How well do first-principles methods describe C2H5N9O (P21/c)?

Volume: measured: 9.88 Å³/atom (200 K, diffraction) | calculated: r²SCAN+rVV10 9.34 Å³/atom